Calculated properties

crystal	space group	expt.	functional	enthalpy of formation [eV/atom]
Os$_5$P$_2$Y$_2$	P4/mmm, #123	-	r2SCAN	-0.3
AsIn$_2$P	P$\bar{4}$m2, #115	-	HSE06	-0.3
C$_3$NY$_8$	R$\bar{3}$m, #166	-	r²SCAN+rVV10	-0.6
Cd3ZnTe4	I-42m	-	HSE06+D3	-0.5
spinel MgIn2O4	Fd-3m	-	r²SCAN+U	-2.2
KPd2O3	R-3m	-	HSE06	-0.8
ZnBe3Te4	I-42m	-	r²SCAN+rVV10	-0.5
La$_5$Si$_2$Te$_2$	Cmce, #64	-	r2SCAN	-1.2
MgNi$_4$O$_8$	R$\bar{3}$m, #166	-	r²SCAN+U	-1.2
CuTiW	P4/nmm, #129	-	revTPSS	-0.1
β-triberyllium dinitride	-	formation enthalpy -571.1 kJ/mol (hexagonal, 298.15 K)	r²SCANh	-1.2
La5AuIn2	Pbam	-	r2SCAN	-0.6
FeLiMgO$_3$	Imm2, #44	-	r²SCAN+U	-2.3
As$_4$Ga$_2$SiZn	I$\bar{4}$2m, #121	-	r2SCAN	-0.4
chalcopyrite CuGaS2	I-42d	-	r²SCAN0	-0.8
LiHg2	I4/mmm	LiHg2 (phase not stated): formation enthalpy -25 kcal/mol	r2SCAN	-0.3
MgO$_9$Zr$_4$	C2/m, #12	-	r2SCAN	-3.6
Ag2ZnGeS4	Pc	Ag2ZnGeS4 (phase not stated): formation enthalpy -449.2 kJ/mol (298.15 K, from equilibrium with GeS, GeS2 and ZnS, extrapolated from about 500 K, EMF of galvanic cells)	HSE06	-0.5
Cu$_7$Nb$_6$	R$\bar{3}$m, #166	-	r2SCAN	0.0
CaPtP	P63/mmc	-	r²SCAN+rVV10	-1.2
CsNaZnTe2	C2/c	-	r²SCAN+rVV10	-1.0
Ti2N	Fd-3m	Ti2N (P42/mnm): formation enthalpy -397.4 kJ/mol, or -1.373 eV/atom (handbook value quoted as experimental)	r2SCAN	-1.4
B$_4$Ho$_2$Rh$_5$	Fmmm, #69	-	r²SCAN+rVV10	-0.8
B$_4$HfMg	P6/mmm, #191	-	PBEsol	-0.6
Fe$_2$Ga$_3$Mn$_4$	P$\bar{3}$m1, #164	-	r2SCAN	-0.1
Al$_{10}$CaOs$_2$	Cmcm, #63	-	r2SCAN	-0.4
CuO$_6$SbV	Pc, #7	-	r²SCAN+U	-1.6
Cu$_3$Te$_4$Ti	P$\bar{4}$3m, #215	-	r2SCAN	-0.4
Sc2O3	R-3c	Sc2O3 (Ia-3): formation enthalpy -1910.6 kJ/mol, or -3.9604 eV/atom	r2SCAN	-3.8
BaCr2(P2O7)2	P-1	-	r²SCAN+U	-2.7
Hf5Ge3	P63/mcm	-	r²SCAN+rVV10	-0.8
CHf$_2$Sb	P6$_3$/mmc, #194	-	r²SCAN+rVV10	-0.9